With PW91, we obtain for Ge2SSe in Cc a hole mass (harmonic mean over directions) of 0.425 m_e.

With GGA-PBEsol, we obtain for AlGaYN3 in Imm2, #44 (4 GPa) a theoretical smallest direct gap of 1.621 eV.

Calculations on TaVN2 in P-6m2 with GGA-PBE yield a density of 10.95 g/cm³, a mean distance to the nearest neighbour of 2.134 Å, a lattice constant a of 2.866 Å, a lattice constant c of 5.540 Å and a mean distance from the V site to its 6 nearest neighbours of 2.109 Å.

With LDA, we obtain for Cd2SSe in I2_12_12_1, #24 (-1% isotropic strain within the (001) plane) a hole mass (harmonic mean over directions) of 0.155 m_e.

With GGA-PBEsol, we obtain for K2NiF4-type SnSr2O4 in I4/mmm, #139 (-1% isotropic strain within the (001) plane) a hole mass (harmonic mean over directions) of 1.300 m_e, an energy relative to the unstrained cell of 2.333 meV/atom and a mean in-plane stress, positive in tension of -2.358 GPa.

Calculations on a two-dimensional (2D) nanosheet of Sn3PbO4 with r²SCAN+D3(BJ) (remark: doubtful) yield an electron affinity of 2.81 eV.

Calculations on ZnBaOS in Cmcm, #63 (-2% uniaxial strain parallel to [100]) with PBEsol+U yield a volume of 18.8 Å³/atom. Experimentally, unstrained ZnBaOS (Cmcm) has a volume of 19.47 Å³/atom (240 K, diffraction).

With PBEsol+D3(BJ), we obtain for HgTe in P3221 (remark: doubtful: the gap is so narrow that the bands may be inverted) a mean electron effective mass of 0.28 m_e. When HgTe (zincblende, F-43m) is measured, the electron mass is 0.031 m_e.

Calculations on NbP in I4_1md, #109 with PET-OMat-S (machine-learned potential) yield a volume of 16.2 Å³/atom.

Calculations on LiInS2 in P3m1 with MACE-MPA-0 (machine-learned potential) yield an elastic constant C44 of 12.10 GPa, a Poisson's ratio (Hill average) of 0.309, a longitudinal speed of sound in a polycrystal of 4.082 km/s, a transverse speed of sound in a polycrystal of 2.145 km/s and an elastic Debye temperature of 248.7 K.

Calculations on orthorhombic ZnSiN2 (-3% uniaxial strain parallel to [001]) with PET-MAD-S 1.6 (machine-learned potential) yield a volume of 10.1 Å³/atom.

Calculations on zinc-blende AlAs in F-43m (-0.75% biaxial strain in the (001) plane) with GFN1-xTB (tight binding) yield an energy relative to the unstrained cell of 0.577 meV/atom and a mean in-plane stress, positive in tension of -0.597 GPa.

With GGA-PBE, we obtain for ScPb2SbO6 in Imm2 (-1.6% biaxial strain in the (100) plane) a lattice constant a of 5.836 Å, a lattice constant b of 8.056 Å, a lattice constant c of 5.795 Å, a density of 8.254 g/cm³, a mean distance to the nearest neighbour of 2.095 Å and a shortest distance from Sb to its first shell of neighbours of 1.980 Å.

With MACE-MPA-0+D3(BJ) (machine-learned potential), we obtain for CdY2Se4 in P-6m2, #187 a volume of 32.3 Å³/atom.

Calculations on AlInN2 in P-6m2, #187 (lattice parameters set to ScAlN2 values) with GGA-PBE yield a theoretical smallest direct gap of 1.855 eV. Experimentally, Al0.5In0.5N (alloy, wurtzite, P63mc) has an optical gap of 2.56 eV (film, sputtered on sapphire, degenerate n-type 10^20-10^21 cm-3, Burstein-Moss shifted).

Calculations on In5Ga3Se8 in C2 with SCAN (remark: doubtful: it includes the strain energy of another functional's geometry) yield a formation energy of -0.48 eV/atom.

With SevenNet-0 (machine-learned potential), we obtain for Mg3SSeTe in P3m1, #156 a bulk modulus of 44 GPa.

Calculations on Pb2AuZr in P4/nmm, #129 with vdW-DF-cx yield a density of states within about 0.2 eV of the Fermi level of 0.595 states/eV per atom.

Calculations on a two-dimensional (2D) nanosheet of InCuTe2 with SCAN yield an electron affinity of 3.86 eV.

With PET-OMat-S (machine-learned potential), we obtain for Ge2STe in Pm, #6 (-0.8% isotropic strain within the (001) plane) a lowest optical phonon at the zone centre (negative if imaginary) of 66.59 cm⁻¹.

Calculations on Ge3Si5 in Amm2, #38 (+4.5% isotropic strain within the (001) plane) with Tersoff (force field) (remark: without LO-TO splitting) yield a highest zone-center phonon frequency of 471 cm-1.

With MACE-MPA-0 (machine-learned potential), we obtain for V2KO5 in Pmmn, #59 (remark: without LO-TO splitting) a highest zone-center phonon frequency of 965 cm-1.

With r²SCAN, we obtain for Ni5PtFe2 in P4/mmm, #123 (remark: doubtful: it includes the strain energy of another functional's geometry) a formation energy of -0.17 eV/atom.

With PET-OMAD-S (machine-learned potential), we obtain for AlGaIn4As6 in P3m1, #156 (remark: without LO-TO splitting) a highest zone-center phonon frequency of 341 cm-1.